| crystal | symmetry | functional | ion-clamped dielectric constant from the HSE06 hybrid functional | observed |
|---|---|---|---|---|
| AsP | C2/m | HSE06, on the structure from r2SCAN+rVV10 | 12.29 | - |
| alpha-GaF3 | - | HSE06, on the structure from r2SCAN | 2.16 | - |
| Zn(H2PO2)2 | Pmma, orthorhombic | HSE06, on the structure from r2SCAN | 2.53 | - |
| KZnH3 | R3m, rhombohedral | HSE06, on the structure from r2SCAN | 3.01 | - |
| Ti(SeO3)2 | P21/c | HSE06, on the structure from r2SCAN | 3.98 | - |
| Au2O(SeO3)2 | Pba2, orthorhombic | HSE06, on the structure from r2SCAN | 4.72 | - |
| K2Mg(CO3)2 | R-3m, rhombohedral | HSE06, on the structure from r2SCAN | 2.43 | - |
| α-quartz-type BeF2 | - | HSE06, on the structure from r2SCAN+rVV10 | 1.80 | - |
| Na4Si3B3O12Cl | P-43n, cubic | HSE06, on the structure from r2SCAN+rVV10 | 2.31 | - |
| CsLuO2 | I-42d, tetragonal | HSE06, on the structure from r2SCAN | 3.00 | - |
| M'-YTaO4 | P2/c | HSE06, on the structure from r2SCAN | 4.08 | - |
| LiSbO2 | C2/c, monoclinic | HSE06, on the structure from r2SCAN | 4.50 | - |
| AlPO4 | I-43d | HSE06, on the structure from r2SCAN+rVV10 | 2.10 | AlPO4 (P3221): electronic permittivity = 2.35 (along c, optical value quoted from Weber's handbook) |
| ZnPtS2 | P42/mmc, tetragonal | HSE06, on the structure from r2SCAN | 7.20 | - |
| BaAlF5 | P212121 | HSE06, on the structure from r2SCAN | 2.16 | - |
| 2H-LiNbSe2 | P63/mmc | HSE06, on the structure from r2SCAN | 12.63 | - |